DFT results

MACE-MPA-0 (machine-learned potential) gives TiNbS4 (Cmmm, #65) (remark: without LO-TO splitting) a top zone-centre optical mode of 361 cm⁻¹. When CdS (F-43m) is measured, the highest zone-centre phonon is 246 cm⁻¹ (film, 4.1 nm, 100 K, in situ resonant Raman). r2SCAN gives wurtzite cadmium sulphide (P6_3mc, #186) (+6.75% shear strain between [11-20] and [0001]) (remark: without LO-TO splitting) a top zone-centre optical mode of 294 cm⁻¹. Experimentally, BN (hexagonal, P63/mmc) has a highest zone-centre phonon of 1370 cm⁻¹ (Lorentz oscillator parameters from literature infrared data). PBEsol predicts that w-boron nitride (remark: without LO-TO splitting) has a top zone-centre optical mode of 1116 cm⁻¹. MACE-MPA-0 (machine-learned potential) predicts that Ge3Si (P6_3mc, #186) (-0.8% biaxial strain in the (0001) plane) (remark: without LO-TO splitting) has a top zone-centre optical mode of 347 cm⁻¹. PBE predicts that Y2InGaO6 (P-6m2, #187) (on the lattice of Sc2InGaO6) (remark: without LO-TO splitting) has a top zone-centre optical mode of 710 cm⁻¹. SevenNet-0 (machine-learned potential) predicts that AuCu3Sn4 (P2/m, #10) (remark: without LO-TO splitting) has a top zone-centre optical mode of 207 cm⁻¹. PET-OMat-S (machine-learned potential) predicts that VSi2C2Sn (P3m1, #156) (remark: without LO-TO splitting) has a top zone-centre optical mode of 796 cm⁻¹. PET-OMat-S (machine-learned potential) gives YCo4Al8 (I4/mmm, #139) (remark: without LO-TO splitting) a top zone-centre optical mode of 385 cm⁻¹. SevenNet-0 (machine-learned potential) predicts that Pb2HfTiO6 (P4mm, #99) (remark: without LO-TO splitting) has a top zone-centre optical mode of 737 cm⁻¹. MACE-MPA-0+D3(BJ) (machine-learned potential) predicts that In3GaAs2Sb2 (P-4m2) (remark: without LO-TO splitting) has a top zone-centre optical mode of 215 cm⁻¹. SevenNet-l3i5 (machine-learned potential) predicts that Co2PtSi6 (Immm, #71) (remark: without LO-TO splitting) has a top zone-centre optical mode of 370 cm⁻¹. PBEsol predicts that TiMoN2 (P6_3/mmc, #194) (at 8 GPa) (remark: without LO-TO splitting) has a top zone-centre optical mode of 650 cm⁻¹. PBEsol predicts that AgCuNiAl (F-43m, #216) (remark: without LO-TO splitting) has a top zone-centre optical mode of 292 cm⁻¹. PBE predicts that Sr2TiPbO6 (Amm2, #38) (remark: without LO-TO splitting) has a top zone-centre optical mode of 693 cm⁻¹. PET-OMAD-S (machine-learned potential) predicts that Na4MgCd (I422) (remark: without LO-TO splitting) has a top zone-centre optical mode of 228 cm⁻¹. PET-MAD-S 1.6+D3(BJ) (machine-learned potential) gives PbHgS2 (P3m1, #156) (remark: without LO-TO splitting) a top zone-centre optical mode of 267 cm⁻¹. PET-MAD-S 1.6+D3(BJ) (machine-learned potential) gives Hf3ZrSe5Te3 (Pm) (remark: without LO-TO splitting) a top zone-centre optical mode of 241 cm⁻¹. PBE gives InSc2N3 (P-3m1, #164) (remark: without LO-TO splitting) a top zone-centre optical mode of 601 cm⁻¹. LDA gives α-gallium phosphate (P3_121, #152) (at 8 GPa) (remark: without LO-TO splitting) a top zone-centre optical mode of 1177 cm⁻¹. PET-MAD-S 1.6 (machine-learned potential) predicts that NaLiNb2O4 (P-3m1, #164) (remark: without LO-TO splitting) has a top zone-centre optical mode of 652 cm⁻¹. Stillinger-Weber (force field) predicts that a free-standing 2D crystal of WMoS2Se2 (+1.6% uniaxial strain along a shortest lattice vector) (remark: without LO-TO splitting) has a top zone-centre optical mode of 466 cm⁻¹. PBE+D3(BJ) predicts that PbZnO2 (P4/nmm) (+3% biaxial strain in the (001) plane) (remark: without LO-TO splitting) has a top zone-centre optical mode of 435 cm⁻¹. PET-OMat-S (machine-learned potential) gives Pb5HgS6 (P-6m2, #187) (remark: without LO-TO splitting) a top zone-centre optical mode of 242 cm⁻¹. Experiment gives NbC (Fm-3m) a zone-centre TO phonon of 17 THz (zone-centre optical mode, TO and LO not distinguished). PET-MAD-S 1.6 (machine-learned potential) predicts that NbC (niobium monocarbide) (P-6m2, #187) (remark: without LO-TO splitting) has a top zone-centre optical mode of 446 cm⁻¹. PET-MAD-S 1.6 (machine-learned potential) predicts that Ga2PSb (P3m1, #156) (at 3 GPa) (remark: without LO-TO splitting) has a top zone-centre optical mode of 363 cm⁻¹. Experimentally, unstrained Si (Fd-3m) has a highest zone-centre phonon of 520 cm⁻¹ (Raman scattering). SCC-DFTB (tight binding) predicts that open-framework silicon (Si24) (Cmcm, #63) (-2.25% biaxial strain in the (001) plane, other dimensions held) (remark: without LO-TO splitting) has a top zone-centre optical mode of 549 cm⁻¹. Measurements on unstrained WS2 (P63/mmc) find a highest zone-centre phonon of 438.3 cm⁻¹ (powder, 300 K, infrared reflectance). SevenNet-l3i5+D3(BJ) (machine-learned potential) predicts that 3R-tungsten disulfide (-1% biaxial strain in the (10-10) plane) (remark: without LO-TO splitting) has a top zone-centre optical mode of 443 cm⁻¹. PET-OMAD-S (machine-learned potential) gives In (indium) (P6_3/mmc, #194) (remark: without LO-TO splitting) a top zone-centre optical mode of 112 cm⁻¹. PET-MAD-S 1.6 (machine-learned potential) gives HfMoNb2N4 (Pmm2) (remark: without LO-TO splitting) a top zone-centre optical mode of 690 cm⁻¹. GFN1-xTB (tight binding) gives B2PN (P-4m2) (-2.4% biaxial strain in the (001) plane, other dimensions held) (remark: without LO-TO splitting) a top zone-centre optical mode of 938 cm⁻¹. PBEsol gives hexagonal hafnium diboride (+3% uniaxial strain along [0001], other dimensions held) (remark: without LO-TO splitting) a top zone-centre optical mode of 827 cm⁻¹. Stillinger-Weber (force field) gives a sheet of WSSe (+1.6% biaxial strain in its plane) (remark: without LO-TO splitting) a top zone-centre optical mode of 483 cm⁻¹.